First-principles data

Calculations on TiZrGe2Si2 (space group F222, orthorhombic) with PET-OMAD-S (machine-learned potential) yield a bulk modulus of 120 GPa.
With PET-OMAD-S+D3(BJ) (machine-learned potential), we obtain for InAl5Y2N8 (space group R-3m, rhombohedral) a bulk modulus of 213 GPa.
With SevenNet-l3i5 (machine-learned potential), we obtain for TaVN2 (space group Imm2) a bulk modulus of 266 GPa.
With DFT-PBE, we obtain for cubic indium monophosphide (space group F-43m, cubic) a bulk modulus of 60 GPa. Experimentally, InP (F-43m) has a bulk modulus of 71 GPa (from measured elastic constants).
With PET-MAD-S 1.6 (machine-learned potential), we obtain for SnGe2Si21 (space group Cmm2, orthorhombic) a bulk modulus of 77 GPa.
Calculations on CdZn3S2Se2 (space group Pm, monoclinic) with DFT-PBE yield a bulk modulus of 58 GPa.
Calculations on LiNa5C6 (space group Imm2, orthorhombic) with DFT-PBEsol yield a bulk modulus of 32 GPa.
Calculations on Al8InScY2N12 (space group Cm, monoclinic) with PET-OMAD-S (machine-learned potential) yield a bulk modulus of 171 GPa.
With DFT-PBEsol, we obtain for MoO3 (space group P4/nmm) a bulk modulus of 129 GPa.
Calculations on Ge5SiAsP5 (space group Cm, monoclinic) with PBE+D3(BJ) yield a bulk modulus of 43 GPa.
Calculations on Ga2In2As3Sb (space group Amm2, orthorhombic) with MACE-MPA-0 (machine-learned potential) yield a bulk modulus of 50 GPa.
With PET-OMAD-S+D3(BJ) (machine-learned potential), we obtain for Sb4Se3Te3 (space group C2/m, monoclinic) a bulk modulus of 48 GPa.
Calculations on Ni4Pd2VHfGe4 (space group I4mm, tetragonal) with SevenNet-l3i5 (machine-learned potential) yield a bulk modulus of 163 GPa.
Calculations on Zn2HgCdSe2S2 (space group Pm, monoclinic) with DFT-PBEsol yield a bulk modulus of 61 GPa.
With MACE-MPA-0 (machine-learned potential), we obtain for AlCu2Ni (space group R-3m, rhombohedral) a bulk modulus of 131 GPa.
Calculations on Al5Cu (space group P2/m, monoclinic) with EAM (force field) yield a bulk modulus of 124 GPa.